First-principles data

formula	symmetry	experiment	theory	volume [Å³ per atom]
C12H26Br2N2O2	P-1	volume 9.04 Å³/atom (173 K, diffraction)	r²SCAN+rVV10	8.6
AlAg<sub>2</sub>BaF<sub>8</sub>	P-1	-	r²SCAN	13.4
YPbNaBr<sub>6</sub>	P-31c	-	r²SCAN+rVV10	32.7
Ba<sub>2</sub>ReO<sub>6</sub>H	Cm	-	r²SCAN	14.6
NdPO<sub>4</sub>	P6<sub>2</sub>22	NdPO4 (P21/c): volume 12.14 Å³/atom (diffraction)	r²SCAN	15.6
Ru<sub>4</sub>Nd<sub>3</sub>Ge<sub>13</sub>	Pm-3n	-	r²SCAN	18.8
Os<sub>2</sub>BaF<sub>12</sub>	P-1	-	r²SCAN+rVV10	13.7
Ga<sub>2</sub>AuPtSr	P4/nmm	-	r²SCAN	20.5
La11Pt4In9	Cmmm	-	r²SCAN	28.2
Y<sub>4</sub>GeSbTe<sub>2</sub>	P2/m	-	r²SCAN+rVV10	28.4
Pt<sub>2</sub>Sc<sub>7</sub>Te<sub>2</sub>	Imm2	-	r²SCAN	22.5
RhNb	P2/m	RhNb (P4/mmm): volume 15.38 Å³/atom (diffraction)	r²SCAN	15.7